| crystal | space group | system | functional | remark | result | experimental value |
|---|---|---|---|---|---|---|
| ScBi2FeO6 | R3 | -0.75% uniaxial strain along [0001] | optB88-vdW | not the ground state | maximum spin magnetic moment on a single atom 3.926 μB | - |
| CaTlScN2 | R3m | - | DFT-PBE | doubtful: it includes the strain energy of another functional's geometry | ΔEf -0.76 eV atom⁻¹ | - |
| rock salt RbI | - | at 0.5 GPa | SevenNet-l3i5 (machine-learned potential) | - | atomic volume 50.2 Å³/atom | RbI (Fm-3m) at ambient pressure: volume = 49.47 Å³/atom (diffraction) |
| YInAl2N4 | Pmm2 | - | DFT (r2SCAN) | - | conduction-band effective mass 0.20 m₀ | - |
| AlB2-type ZrB2 | - | - | DFT-PBEsol | - | lowest zone-center optical phonon frequency (negative if imaginary) 461.3 cm^-1 | - |
| Nb3RuCN2 | I4mm | - | SevenNet-0 (machine-learned potential) | - | lowest zone-center optical phonon frequency (negative if imaginary) -60.16 cm^-1 | - |
| Fe2CoCu | P2/m | - | DFT-PBEsol | - | mean density of states in a window of roughly ±0.2 eV centred on EF 0.872 states/eV per atom; ⟨vF⟩ 2.938 10⁵ m/s; spin polarisation in the vicinity of the Fermi level -54.00 %; maximum spin magnetic moment on a single atom 2.556 μB | - |
| Ca3PbF8 | Pm-3m | - | PBE0@PBE | - | calculated electronic band gap 7.26 eV | - |